Task: estimate the mBJ result for bridgmanite (MgSiO$_{3}$).
Answer: m$_{e}$* 0.51 m0

Task: estimate the RPBE result for cubic lithium strontium titanium hydride LiSrTiH$_{6}$ [F-43m, no. 216].
Answer: net magnetization 0.11 μB per atom

Measurements on Cu (Fm-3m) find a volume of 11.81 Å³/atom (diffraction).
Q: What does optB88-vdW give for fcc Cu?
A: The volume is 11.8 Å³ per atom.

In experiments on NaTaO3 (perovskite), the band gap is 4.0 eV (approximate value).
Task: estimate the r²SCAN result for cubic perovskite NaTaO$_{3}$.
Answer: calculated E$_{gap}$ 2.79 eV

Q: What does PET-OMat-S (machine-learned potential) give for Cr3MnGaIn [P4mm] (remark: without LO-TO splitting)?
A: The top zone-centre optical mode is 317 1/cm.

Task: estimate the r2SCAN+SOC result for orthorhombic tin tungsten oxide SnWO$_{5}$ [Pmc2$_{1}$, no. 26] (-1% uniaxial strain along [001]) (remark: doubtful).
Answer: m$_{h}$* (harmonic average over directions) 4.537 m0

Q: What does PBE give for rhombohedral zinc hafnium tin oxide Zn$_{2}$HfSnO$_{6}$ [R3, no. 146]?
A: The m$_{e}$* is 0.28 m0.

Task: estimate the r²SCAN result for Zn2SeTe [R3m].
Answer: volume 25.4 Å³ per atom

Q: What does PBE give for trigonal GaBP$_{2}$ [P3m1, no. 156]?
A: The G$_{VRH}$ is 78.59 GPa, the Young's modulus (Voigt–Reuss–Hill average) is 188.0 GPa, the single-crystal elastic constant C11 is 204.0 GPa, the single-crystal elastic constant C12 is 46.85 GPa and the single-crystal elastic constant C13 is 35.79 GPa.

Q: What does PBE give for cubic antiperovskite Fe$_{3}$ZnC?
A: The a-axis length is 3.784 Å, the crystallographic density D$_{x}$ is 7.505 g/cm^3, the nearest-neighbor distance averaged over all atoms is 2.049 Å, the shortest C–neighbor distance in the first coordination shell is 1.892 Å and the longest C bond length in the first coordination shell is 1.892 Å.

Task: estimate the PBEsol result for Ru2PtNi [P3m1].
Answer: formation energy 0.03 eV atom⁻¹

Experiment gives Ge3N4 (Fd-3m) a = 8.213 Å (γ, spinel) and a density of 6.57 g/cm³ (γ, spinel).
Q: What does PBE give for spinel Ge$_{3}$N$_{4}$?
A: The a-axis length is 8.313 Å, the crystallographic density D$_{x}$ is 6.334 g/cm^3 and the nearest-neighbor distance averaged over all atoms is 1.945 Å.

Task: estimate the PET-OMat-S (machine-learned potential) result for rhombohedral cobalt indium telluride Co$_{3}$In$_{2}$Te$_{2}$ [R-3m, no. 166].
Answer: G$_{VRH}$ 39.81 GPa, Young's modulus (Voigt–Reuss–Hill average) 100.6 GPa, single-crystal elastic constant C11 127.9 GPa, single-crystal elastic constant C12 51.79 GPa, single-crystal elastic constant C13 44.56 GPa and single-crystal elastic constant C33 105.7 GPa

Q: What does r²SCAN give for monoclinic titanium molybdenum iridium silicide Ti$_{2}$MoIrSi$_{4}$ [Pm, no. 6] (-1.5% biaxial strain in the (001) plane) (remark: doubtful: the average over energy may be far from the value at the Fermi level itself, and can even change the other way)?
A: The density of states within about 0.2 eV of the Fermi energy is 0.429 states/eV per atom.

Q: What does GFN1-xTB (tight binding) give for monoclinic ordered Sn$_{0.25}$Si$_{0.75}$ [P2$_{1}$/m, no. 11]?
A: The volume is 24.0 Å³ per atom.

Task: estimate the MACE-MPA-0 (machine-learned potential) result for orthorhombic ordered HfGe$_{0.5}$Si$_{0.5}$O$_{4}$ [Cmmm, no. 65].
Answer: volume 10.7 Å³ per atom

Task: estimate the HSE06 result for a two-dimensional structure of HfSnN$_{2}$Cl$_{2}$ (remark: doubtful).
Answer: IP 7.70 eV

Q: What does PBEsol give for rhombohedral manganese cadmium tin oxide MnCdSn$_{2}$O$_{6}$ [R3, no. 146] (on the lattice of CaCdSn2O6)?
A: The largest local magnetic moment (spin contribution) is 4.554 μB.

Q: What does PBEsol give for α-Cs3Sb2Cl9 [P321]?
A: The m$_{e}$* is 0.87 m0.

Q: What does PET-OMat-S+D3(BJ) (machine-learned potential) give for tetragonal rubidium lead tin chloride Rb$_{2}$PbSnCl$_{6}$ [P4/mmm, no. 123] (remark: without LO-TO splitting)?
A: The top zone-centre optical mode is 247 1/cm.

In experiments on Ag2S (P21/c), the electron mass is 0.2 m_e (300 K).
Task: estimate the LDA result for cubic silver sulfide Ag$_{2}$S [Pn-3m, no. 224].
Answer: m$_{e}$* 0.37 m0

Task: estimate the PBE result for monoclinic ordered NbAs$_{0.25}$P$_{0.75}$ [C2, no. 5] (+2.25% biaxial strain in the (010) plane) (remark: doubtful).
Answer: density of states within about 0.2 eV of the Fermi energy 0.139 states/eV per atom

Q: What does PBE give for Ga5AlN6 [P3m1] (+1.2% biaxial strain in the (0001) plane)?
A: The volume is 11.9 Å³ per atom.

Q: What does SevenNet-l3i5 (machine-learned potential) give for Mn6IrNiN2 [Fm-3m]?
A: The volume is 11.6 Å³ per atom.

Task: estimate the HSE06 result for tetragonal lead titanium tin oxide PbTi$_{2}$SnO$_{6}$ [P4/mmm, no. 123].
Answer: calculated E$_{g}$^dir 2.325 eV

Task: estimate the r²SCAN result for In2GaAlN4 [Pm] (+1% uniaxial strain along [010]).
Answer: longest Al bond length in the first coordination shell 1.992 Å and ⟨ε$_{⊥}$⟩ -0.272 %

Task: estimate the HSE06@PBE result for orthorhombic ordered W$_{0.75}$Mo$_{0.25}$O$_{3}$ [Pmm2, no. 25].
Answer: calculated E$_{gap}$ 1.97 eV

Task: estimate the PBE result for Ag5CuGaSn [Pmm2] (at 2.5 GPa).
Answer: density of states within about 0.2 eV of the Fermi energy 0.269 states/eV per atom

Measurements on unstrained MgGeO3 (Pbca) find an optical gap of 5.68 eV (polycrystal, 295 K, diffuse reflectance).
Q: What does r2SCAN+rVV10 give for rhombohedral MgGeO$_{3}$ [R-3, no. 148] (on the lattice of MgTiO3)?
A: The calculated E$_{gap}$ is 3.82 eV.

Q: What does PBE give for HfWC2 [Pmm2] (on the lattice of TaWC2)?
A: The density of states within about 0.2 eV of the Fermi energy is 0.709 states/eV per atom and the avg. Fermi velocity v$_{F}$ is 3.181 10⁵ m/s.

In experiments on CdTe (P63mc), the density is 5.9 g/cm³ (wurtzite, 300 K) and a = 4.58, c = 7.5 Å (wurtzite).
Task: estimate the PBE result for wurtzite CdTe.
Answer: crystallographic density D$_{x}$ 5.492 g/cm^3, nearest-neighbor distance averaged over all atoms 2.866 Å, a-axis length 4.676 Å, unit cell dimension c 7.665 Å and average Te-site bond length (4 nearest neighbors) 2.867 Å

Q: What does LDA give for Nb2Ni3Ag [R-3m]?
A: The net magnetization is 0.00 μB per atom.